Computed values

MgIrZn [Amm2, orthorhombic]; PET-MAD-S 1.6 (machine-learned potential); energy of formation: -0.36 eV/atom
Hf$_{2}$OSe [R3m, rhombohedral]; DFT-r2SCAN; energy of formation: -1.63 eV/atom
ordered Ba$_{0.5}$Ca$_{0.5}$CuGa [P$\bar{3}$m1, trigonal]; DFT-HSE06 (remark: doubtful: it includes the strain energy of another functional's geometry); energy of formation: -0.26 eV/atom
Ge2Bi2Te5 [R3m]; rev-vdW-DF2; energy of formation: -0.17 eV/atom; vs experimental value: Ge2Bi2Te5 (P-3m1): formation enthalpy -210 kJ/mol (powder, 298 K, EMF of concentration cells)
Sr$_{2}$PdZn [R3m, rhombohedral]; OFR2; energy of formation: -0.45 eV/atom
Hf$_{2}$Nb$_{7}$ [C2/m, monoclinic]; DFT-HSE06; energy of formation: 0.07 eV/atom
Ta4W5 [P-3m1]; PET-OMat-S (machine-learned potential); energy of formation: -0.10 eV/atom
MgRuRhSi [F$\bar{4}$3m, cubic]; DFT-r2SCAN; energy of formation: -0.63 eV/atom
PdAuO$_{2}$ [P6$_{3}$/mmc, hexagonal]; MS2 (remark: doubtful: it includes the strain energy of another functional's geometry); energy of formation: 0.27 eV/atom
TiMo$_{4}$ [R$\bar{3}$m, rhombohedral]; DFT-HSE06; energy of formation: -0.13 eV/atom
ordered CuIn$_{0.5}$Al$_{0.5}$Se$_{1.5}$S$_{0.5}$ [P1, triclinic]; SevenNet-0 (machine-learned potential); energy of formation: -0.56 eV/atom
Ti$_{2}$PtPd$_{3}$ [Pmm2, orthorhombic]; DFT-r2SCAN (remark: doubtful: it relaxed to a cell whose proportions differ from the given one's by over 8%); energy of formation: -0.74 eV/atom
LaZnPN [R3m, rhombohedral]; DFT-r2SCAN; energy of formation: -0.83 eV/atom
LuScIn$_{2}$N$_{4}$ [R$\bar{3}$m, rhombohedral]; SCAN+rVV10; energy of formation: -1.07 eV/atom
Mg2Cd2SSe3 [P3m1]; PET-OMat-S+D3(BJ) (machine-learned potential); energy of formation: -0.93 eV/atom
CaCo$_{2}$SiGe [I4mm, tetragonal]; SevenNet-l3i5 (machine-learned potential); energy of formation: -0.57 eV/atom
IrPtAl$_{2}$ [Fm$\bar{3}$m, cubic]; MS1; energy of formation: -0.97 eV/atom
MgCdZnMoO6 [R3]; DFT-HSE06 (remark: doubtful: it includes the strain energy of another functional's geometry); energy of formation: -1.81 eV/atom
IrAl$_{2}$ [Immm, orthorhombic]; r²SCAN+SOC; energy of formation: -0.81 eV/atom
W$_{5}$TiAl$_{2}$ [P$\bar{4}$m2, tetragonal]; PET-OMAD-S (machine-learned potential); energy of formation: -0.10 eV/atom
NaCN [Pnma, orthorhombic]; DFT-r2SCAN; energy of formation: -0.28 eV/atom; vs experimental value: NaCN (Fm-3m): formation enthalpy -91 kJ/mol
TaNbPdNi [P4mm]; OFR2; energy of formation: -0.26 eV/atom
PbZnSeTe [P3m1, trigonal]; LAK (remark: doubtful: it includes the strain energy of another functional's geometry); energy of formation: -0.53 eV/atom
LiIn5 [P4/mmm]; DFT-HSE06 (remark: doubtful: it relaxed to a cell whose proportions differ from the given one's by over 8%); energy of formation: -0.10 eV/atom